DFT results

| compound | space group | method | remark | result | experiment |
|---|---|---|---|---|---|
| post-aragonite strontium carbonate | - | DFT (r2SCAN) | without LO-TO splitting | top zone-centre optical mode 1483 cm-1 | SrCO3 (Pnma): highest zone-centre phonon 1546 cm⁻¹ (298 K, Raman spectroscopy) |
| lithium niobite | R3m, #160 | DFT (r2SCAN) | signs depend on the cell's orientation | purely electronic Pockels coefficient r22 2.48 pm/V; purely electronic Pockels coefficient r33 -0.71 pm/V; purely electronic Pockels coefficient r51 -0.03 pm/V; purely electronic Pockels coefficient r13 -0.01 pm/V | - |